DFT results

| Formula | Space group | System | lab value | Theory | Remark | Result |
|---|---|---|---|---|---|---|
| intermetallic TaNb₂ | Cmmm, #65 | - | - | r2SCAN+D3(BJ) | - | average volume per atom 18 Å³/atom |
| zinc-blende GaSb | F-43m | +2.4% biaxial strain in the (111) plane | unstrained GaSb (cubic, F-43m): thermal conductivity 0.35 W/(cm K) (298 K); unstrained GaSb (zincblende, F-43m): thermal conductivity 33 W/(m K) (298 K), thermal conductivity 0.35 W/(cm K) (300 K) | GGA-PBEsol | - | lowest zone-center optical phonon frequency (negative if imaginary) 205.7 1/cm; Tr(κL)/3 at 300 K 25.31 W m-1 K-1; in-plane (⊥ c) lattice thermal conductivity at 300 K 24.49 W m-1 K-1; κph ∥ c at 300 K 26.95 W m-1 K-1; direction-averaged lattice contribution to the thermal conductivity at 300 K with every element isotopically pure 25.84 W m-1 K-1 |
| Ca2PbS3 | P-3m1 | - | - | B3PW91 | - | theoretical direct band gap 3.279 eV |
| CrB-type YSi | - | - | - | GGA-PBEsol | without LO-TO splitting | maximum zone-center phonon frequency (no LO-TO splitting) 350 1/cm |
| ZrGaTl2 | I4/mmm | - | - | GGA-PBEsol | - | DOS within ~0.2 eV of EF 0.329 states/eV per atom; average Fermi velocity 7.086 10⁵ m/s; G_Hill 45.69 GPa; E_VRH 116.2 GPa; elastic modulus C11 131.6 GPa; elastic modulus C12 87.66 GPa |
| Hg₃Se₂Te | P3m1, #156 | - | - | GGA-PBEsol | - | average volume per atom 31 Å³/atom |
| intermetallic VPt₃ | Fmmm, #69 | - | VPt3 (Cu3Au type, Pm-3m): saturation moment per atom 0.0253 μB (atomically ordered) | rSCAN | - | net magnetic moment μ 0.3 Bohr magnetons per atom |
| cesium silver iodide (Cs₅AgI₄) | I4/mmm, #139 | - | - | r2SCAN meta-GGA | - | theoretical energy band gap 2.0 eV |
| ordered LaRuSi₀.₇₅Ge₀.₂₅ | I4mm, #107 | at a pressure of 1 GPa | - | GGA-PBEsol | without LO-TO splitting | maximum zone-center phonon frequency (no LO-TO splitting) 360 1/cm |
| scandium yttrium phosphide (ScY₂P) | R3̄m, #166 | - | - | N12 | - | average volume per atom 26 Å³/atom |
| PdHfGeSi | Pmn2₁, #31 | - | - | GGA-PBEsol | without LO-TO splitting | maximum zone-center phonon frequency (no LO-TO splitting) 356 1/cm |
| ZrMoNi2Ge4 | P4mm | - | - | MACE-MPA-0 (machine-learned potential) | - | average volume per atom 16 Å³/atom |
| In4PAsSb2 | P-42m | - | - | GGA-PBEsol | - | average volume per atom 31 Å³/atom |
| Pb4Cd2S3Se3 | C2/m | - | - | HSE06 hybrid DFT | - | E_f -0.6 eV atom⁻¹ |
| intermetallic AlHfZn | I4mm, #107 | - | - | GGA-PBEsol | - | E_f -0.2 eV atom⁻¹ |
| intermetallic Pt₅Al₃ | Cmmm, #65 | - | - | r2SCAN meta-GGA | - | elastic Debye temperature θD 319.7 K |
| Cd₃S₂Se | R3m, #160 | - | - | vdW-DF-cx | - | average volume per atom 26 Å³/atom |
| ordered In₀.₅Ga₁.₅NAs | P3m1, #156 | - | - | r2SCAN meta-GGA | - | a-axis length 3.648 angstrom; c lattice constant 12.32 angstrom; calculated density 5.868 g/cm3; mean NN distance 2.160 angstrom |
| Ta3Si | I4/mmm | - | - | vdW-DF-cx | - | average volume per atom 17 Å³/atom |
| WO₂Cl₂ | Pmc2₁, #26 | - | - | HSE06+BSE | - | electron–hole binding energy of the lowest direct excitonic state 0.979 eV; lowest bright exciton energy 2.640 eV |
| Sc2YAlO6 | R-3 | - | - | r2SCAN meta-GGA | - | calculated density 4.251 g/cm3; mean NN distance 1.995 angstrom; a-axis length 5.475 angstrom; c lattice constant 13.62 angstrom; Sc-site bond length averaged over the 6 nearest neighbours 2.155 angstrom |
| ordered Ta₀.₅Nb₁.₅Se | P4mm, #99 | - | - | HSE03+SOC | - | DOS within ~0.4 eV of EF 0.479 states/eV per atom |
| ordered Sn₀.₅Si₀.₅Se₂ | I4̄, #82 | - | - | GGA-PBEsol | - | incompressibility 17 GPa |
| intermetallic TaMo₅ | C2/m, #12 | - | - | SCAN | - | DOS within ~0.2 eV of EF 0.469 states/eV per atom |
| alpha-Sn | Fd-3m | +1.2% biaxial strain in the (001) plane | unstrained Sn (Fd-3m): volume 34.19 Å³/atom (diffraction) | r2SCAN+rVV10 | - | average volume per atom 35 Å³/atom |
| silver lead chloride (AgPbCl₃) | Pm, #6 | - | - | r2SCAN meta-GGA | without LO-TO splitting | maximum zone-center phonon frequency (no LO-TO splitting) 226 1/cm |
| GeSe₂ | I4̄2d, #122 | - | a = 5.731, c = 9.691 Å (powder X-ray diffraction); GeSe2 (amorphous): density 4.22 g/cm³ | r2SCAN meta-GGA | - | a-axis length 5.957 angstrom; c lattice constant 9.534 angstrom; calculated density 4.526 g/cm3; mean NN distance 2.372 angstrom |
| intermetallic Au₂NiSn | P4/mmm, #123 | - | - | GGA-PBEsol | - | DOS within ~0.2 eV of EF 0.643 states/eV per atom; average Fermi velocity 5.090 10⁵ m/s; G_Hill 24.86 GPa; E_VRH 70.65 GPa; elastic modulus C11 179.2 GPa; elastic modulus C12 136.6 GPa |
| MgBeSi₂P₄ | I4̄, #82 | - | - | r2SCAN meta-GGA | - | reciprocal of the direction-averaged inverse hole effective mass 0.401 mₑ |
| intermetallic La₂YSn | P4/mmm, #123 | - | - | r2SCAN+SOC | - | average volume per atom 31 Å³/atom |
| lanthanum zinc silicide (LaZnSi) | I4₁md, #109 | - | - | r2SCAN meta-GGA | - | (ρλ)_c 21.58 10⁻¹⁶ Ω m² |
| Sr2CaMg3 | P4/mmm | - | - | revTPSS | - | E_f -0.1 eV atom⁻¹ |